crystal  space group  system  theory  volume per atom [Å^3/atom]  expt.
Ta2WPtSi4  Pm  +0.75% uniaxial strain along [010]  DFT-PBE  15.2  -
IrPtCu9Al  Imm2  -  MACE-MPA-0 (machine-learned potential)  12.7  -
YCr2Fe10  Immm  -  DFT-PBE  12.6  -
WSiC2  P3m1  -0.5% uniaxial strain along [11-20]  DFT-PBEsol  11.4  -
InGaO3  R-3  -1.5% uniaxial strain along [11-20]  DFT-PBE  11.6  unstrained InGaO3 (P63/mmc): volume 11.42 Å³/atom (diffraction)
MnFe2Co3  P4/mmm  -  PET-OMat-S (machine-learned potential)  11.0  -
Cd4S2TeSe  Pmm2  Pm order with 62% unlike pairs  Stillinger-Weber (force field)  27.6  -
Ga2InAsSb2  Imm2  -  DFT-PBEsol  28.4  -